Formula & Space group & System & measured & Functional & Result \\
\hline
scandium nickel phosphide (ScNiP) & F-43m & - & - & PBEsol & theoretical density 5.046 g/cc; mean NN distance 2.432 Å; a-axis lattice constant 5.617 Å; ⟨dNN⟩ (P site, 4-fold coordination) 2.432 Å \\
indium monotelluride & R3m & - & InTe (I4/mcm): density = 6.29 g/cm³ (298 K) & PBE+D3(BJ) & theoretical density 5.721 g/cc; mean NN distance 2.825 Å; a-axis lattice constant 4.324 Å; cell parameter along the c axis 26.07 Å; ⟨dNN⟩ (Te site, 3-fold coordination) 2.862 Å \\
HgZn2S2Se & Imm2 & - & - & PBEsol & theoretical density 5.915 g/cc; mean NN distance 2.389 Å; a-axis lattice constant 3.935 Å; lattice parameter b 3.968 Å; cell parameter along the c axis 17.06 Å; ⟨dNN⟩ (Hg site, 4-fold coordination) 2.582 Å \\
lead silicide (PbSi7) & R3m & - & - & PBEsol & theoretical density 3.817 g/cc; mean NN distance 2.380 Å; a-axis lattice constant 3.942 Å; cell parameter along the c axis 39.16 Å; ⟨dNN⟩ (Pb site, 4-fold coordination) 2.587 Å \\
B2 ruthenium aluminide & - & (001) biaxial strain, ε = +1.2% & unstrained RuAl (CsCl type (B2), Pm-3m): density = 7.87 g/cm³ (theoretical density) & PBEsol & theoretical density 7.962 g/cc; mean NN distance 2.589 Å; distance from aluminum to the closest atom in its first coordination shell 2.589 Å; d_max from Al to its first coordination shell 2.589 Å; (001) out-of-plane strain -1.083 % \\
tungsten & Fm-3m & - & W (bcc, Im-3m): density = 19.3 g/cm³ (wire); W (γ (fcc, A1), Fm-3m): a = 4.13 Å (film, 298 K) & PBE & theoretical density 18.60 g/cc; mean NN distance 2.852 Å; a-axis lattice constant 4.034 Å; ⟨dNN⟩ (W site, 12-fold coordination) 2.852 Å \\
Y2Fe2O3S3 & P-4m2 & - & - & PBEsol & theoretical density 4.849 g/cc; mean NN distance 2.134 Å; a-axis lattice constant 3.624 Å; cell parameter along the c axis 11.31 Å; ⟨dNN⟩ (Fe site, 5-fold coordination) 2.018 Å \\
tungsten niobium sulfide (W3NbS8) & P-6m2 & - & - & PBE+D3(BJ) & theoretical density 7.055 g/cc; mean NN distance 2.421 Å; a-axis lattice constant 3.189 Å; cell parameter along the c axis 24.08 Å; ⟨dNN⟩ (Nb site, 6-fold coordination) 2.441 Å \\
Ta3SbO10 & Pm & - & - & PBE & theoretical density 6.916 g/cc; mean NN distance 1.944 Å; a-axis lattice constant 3.879 Å; lattice parameter b 3.881 Å; cell parameter along the c axis 13.15 Å; angle between the a and c axes of the conventional cell 90.01 ° \\
ordered Hf0.5Zr0.5O2 & I41md & - & - & PBEsol & theoretical density 7.369 g/cc; mean NN distance 2.078 Å; a-axis lattice constant 6.833 Å; cell parameter along the c axis 6.443 Å; ⟨dNN⟩ (Zr site, 6-fold coordination) 2.098 Å \\
Cd5Ge3H & I4/mcm & - & - & PBE & theoretical density 6.993 g/cc; mean NN distance 2.443 Å; a-axis lattice constant 7.173 Å; cell parameter along the c axis 14.42 Å; average first-shell bond length around the Cd site 2.515 Å \\
Hf3TiN4 & R-3m & - & - & PBE & theoretical density 11.82 g/cc; mean NN distance 2.231 Å; a-axis lattice constant 3.172 Å; cell parameter along the c axis 30.92 Å; ⟨dNN⟩ (Ti site, 6-fold coordination) 2.197 Å \\
ZrVSi2 & Pmmm & - & - & PBE & theoretical density 5.271 g/cc; mean NN distance 2.648 Å; a-axis lattice constant 3.624 Å; lattice parameter b 3.862 Å; cell parameter along the c axis 4.465 Å; ⟨dNN⟩ (V site, 12-fold coordination) 2.825 Å \\
YInFe2O6 & R32 & - & - & PBEsol & theoretical density 6.590 g/cc; mean NN distance 1.974 Å; a-axis lattice constant 5.347 Å; cell parameter along the c axis 12.56 Å; ⟨dNN⟩ (Fe site, 6-fold coordination) 1.935 Å \\
Ta-W-Mo compound TaW2Mo & C2/c & - & - & r2SCAN & theoretical density 16.39 g/cc; mean NN distance 2.762 Å; a-axis lattice constant 6.397 Å; lattice parameter b 9.007 Å; cell parameter along the c axis 5.540 Å; angle between the a and c axes of the conventional cell 125.1 ° \\
Mg5Se2Te3 & I-4m2 & - & - & PBEsol & theoretical density 3.628 g/cc; mean NN distance 2.671 Å; a-axis lattice constant 4.423 Å; cell parameter along the c axis 30.99 Å; ⟨dNN⟩ (Mg site, 4-fold coordination) 2.703 Å \\
tin carbide (Sn7C) & P-43m & - & - & PBE & theoretical density 5.683 g/cc; mean NN distance 2.529 Å; a-axis lattice constant 6.269 Å; average first-shell bond length around the Sn site 2.732 Å \\
Cd-Au-Ag compound Cd2AuAg & Fm-3m & - & a = 6.646 Å (diffraction) & LDA & theoretical density 12.58 g/cc; mean NN distance 2.832 Å; a-axis lattice constant 6.539 Å; ⟨dNN⟩ (Cd site, 8-fold coordination) 2.832 Å \\
Nb-Mo compound NbMo2 & Fmmm & - & - & PBE & theoretical density 9.556 g/cc; mean NN distance 2.730 Å; a-axis lattice constant 3.206 Å; lattice parameter b 4.567 Å; cell parameter along the c axis 13.52 Å; ⟨dNN⟩ (Nb site, 8-fold coordination) 2.794 Å \\
tin niobium telluride (SnNbTe4) & P-6m2 & - & - & rev-vdW-DF2 & theoretical density 6.886 g/cc; mean NN distance 2.952 Å; a-axis lattice constant 3.687 Å; cell parameter along the c axis 14.79 Å; ⟨dNN⟩ (Nb site, 6-fold coordination) 2.811 Å \\
tin cadmium titanium telluride (SnCdTiTe4) & R3m & - & - & rVV10 & theoretical density 6.043 g/cc; mean NN distance 2.898 Å; a-axis lattice constant 4.195 Å; ⟨dNN⟩ (Cd site, 3-fold coordination) 2.815 Å \\
ordered W0.25Mo0.75Te2 & P-6m2 & - & - & rev-vdW-DF2 & theoretical density 8.136 g/cc; mean NN distance 2.733 Å; a-axis lattice constant 3.534 Å; cell parameter along the c axis 28.16 Å; ⟨dNN⟩ (Te site, 3-fold coordination) 2.733 Å \\
ordered GaAs0.8Sb0.2 & I-4m2 & - & - & PBEsol & theoretical density 5.365 g/cc; mean NN distance 2.480 Å; a-axis lattice constant 4.074 Å; cell parameter along the c axis 28.73 Å; ⟨dNN⟩ (As site, 4-fold coordination) 2.468 Å \\
CdTaSbO6 & F-43m & - & - & PBEsol & theoretical density 7.096 g/cc; mean NN distance 2.045 Å; a-axis lattice constant 7.821 Å; ⟨dNN⟩ (Cd site, 12-fold coordination) 2.765 Å \\
tin ditelluride & Fd-3m & (001) biaxial strain, ε = -1.5% & - & LDA & theoretical density 7.077 g/cc; mean NN distance 2.946 Å; distance from tellurium to the closest atom in its first coordination shell 2.946 Å; d_max from Te to its first coordination shell 2.972 Å; (001) out-of-plane strain 1.929 % \\
TiCo2Be & Fm-3m & +2.25% biaxial strain in the (110) plane & - & PBEsol & theoretical density 6.732 g/cc; mean NN distance 2.376 Å; distance from cobalt to the closest atom in its first coordination shell 2.373 Å; d_max from Co to its first coordination shell 2.448 Å; (110) out-of-plane strain -1.689 % \\
B2 CaCd & Pm-3m & - & a = 3.83 Å (bcc) & PBEsol & theoretical density 4.728 g/cc; mean NN distance 3.264 Å; a-axis lattice constant 3.769 Å; ⟨dNN⟩ (Cd site, 8-fold coordination) 3.264 Å \\
MnFe3 & P4/mmm & - & - & PBEsol & theoretical density 8.593 g/cc; mean NN distance 2.406 Å; a-axis lattice constant 2.766 Å; cell parameter along the c axis 5.618 Å; minimum Fe–neighbor distance d_min 2.403 Å \\
gamma''-NbNi3 & - & - & a = 3.624, c = 7.406 Å (γ'' (body-centred tetragonal)) & PBE & theoretical density 9.019 g/cc; mean NN distance 2.571 Å; a-axis lattice constant 3.636 Å; cell parameter along the c axis 7.490 Å; ⟨dNN⟩ (Ni site, 12-fold coordination) 2.597 Å \\
W3ReS6Se2 & P3m1 & - & - & PBE+D3(BJ) & theoretical density 8.380 g/cc; mean NN distance 2.426 Å; a-axis lattice constant 3.197 Å; cell parameter along the c axis 24.36 Å; ⟨dNN⟩ (Re site, 6-fold coordination) 2.389 Å \\
C15 NbCo2 & Fd-3m & +1.5% biaxial strain in the (001) plane & - & PBE & theoretical density 9.084 g/cc; mean NN distance 2.506 Å; distance from niobium to the closest atom in its first coordination shell 2.763 Å; d_max from Nb to its first coordination shell 2.926 Å; (001) out-of-plane strain -1.326 % \\
Ge2Ta2O7 & Fd-3m & - & - & PBE & theoretical density 7.082 g/cc; mean NN distance 2.066 Å; a-axis lattice constant 10.51 Å; ⟨dNN⟩ (Ge site, 2-fold coordination) 2.276 Å \\